Computed values

Task: estimate the r2SCAN meta-GGA result for Pb2STe (space group P4/mmm).
Answer: average volume per atom 31.1 Å3/atom

Q: What does r2SCAN meta-GGA give for Al<sub>8</sub>Cu<sub>3</sub>Ni (space group C222) (at 12 GPa)?
A: The lattice parameter a is 4.638 Å, the b-axis length is 8.179 Å, the c-axis length is 8.230 Å, the crystal density is 4.949 g/cm^3, the mean nearest-neighbor separation is 2.407 Å and the average of the 10 shortest interatomic distances from the Ni site is 2.423 Å.

Q: What does HSE06 hybrid DFT give for CdMgSSe (space group R3m) (constrained to the MgZnSSe lattice)?
A: The calculated minimum direct energy gap is 2.443 eV and the m<sub>h</sub>* (harmonic average over directions) is 0.463 m_0.

Q: What does LAK give for Sc2TiInO6 (space group R3) (at 2 GPa)?
A: The calculated energy band gap is 0.00 eV.

Q: What does r2SCAN meta-GGA give for Ni<sub>4</sub>Pt<sub>3</sub>Co (space group Imm2)?
A: The formation energy per atom is -0.12 eV/atom.

In the lab, CO2 (Pa-3) shows a volume of 14.82 Å³/atom (150 K, diffraction).
Q: What does MACE-MPA-0+D3(BJ) (machine-learned potential) give for dry ice (CO<sub>2</sub>)?
A: The average volume per atom is 17.3 Å3/atom.

Task: estimate the LAK result for SrSi<sub>4</sub>O<sub>9</sub> (space group P-6c2).
Answer: calculated energy band gap 5.03 eV

Task: estimate the B3LYP result for Mg<sub>3</sub>Be<sub>2</sub>Se<sub>2</sub>Te<sub>3</sub> (space group R3m) (-1% biaxial strain parallel to (0001)).
Answer: calculated energy band gap 2.70 eV

Q: What does MACE-MPA-0 (machine-learned potential) give for InMgAg<sub>2</sub>Sr<sub>12</sub> (space group Cmmm)?
A: The formation energy per atom is -0.12 eV/atom.

Task: estimate the HSE06+D3 result for C<sub>3</sub>BrN (space group P2<sub>1</sub>/m).
Answer: calculated energy band gap 4.90 eV

Q: What does SevenNet-l3i5 (machine-learned potential) give for Ga<sub>2</sub>HgS<sub>2</sub>Se<sub>2</sub> (space group P1)?
A: The formation energy per atom is -0.52 eV/atom.

Task: estimate the mBJ result for PbCu2O2 (space group I41/amd).
Answer: electron effective mass 0.39 m_0

Q: What does HSE06 hybrid DFT give for ordered MgS<sub>0.25</sub>Se<sub>0.75</sub> (space group Pmm2)?
A: The calculated energy band gap is 3.62 eV.

Q: What does HISS give for Rb<sub>3</sub>K<sub>3</sub>H<sub>4</sub>Br<sub>2</sub> (space group C2)?
A: The calculated energy band gap is 4.94 eV.

Task: estimate the r²SCAN-L result for PdTe (space group Fm-3m).
Answer: density of electronic states g(E) within roughly 0.2 eV on either side of the Fermi level 0.619 states/eV per atom, mean Fermi velocity ⟨v<sub>F</sub>⟩ 9.369 10⁵ m/s and structural energy difference relative to the P63/mmc form 57.86 meV per atom

Q: What does HSE06 hybrid DFT give for Ba<sub>4</sub>As<sub>2</sub>S (space group Fd-3m)?
A: The calculated minimum direct energy gap is 1.534 eV.